Pd1 Sn4 (#68) | DFT (LDA) (remark: doubtful: it includes the strain energy of another functional's geometry) | formation energy per atom -0.26 eV atom⁻¹ [expt.: formation enthalpy = -135 kJ/mol]
Ge1 S4 Sc2 (#67) | MS2 (remark: doubtful: it includes the strain energy of another functional's geometry) | formation energy per atom -1.45 eV atom⁻¹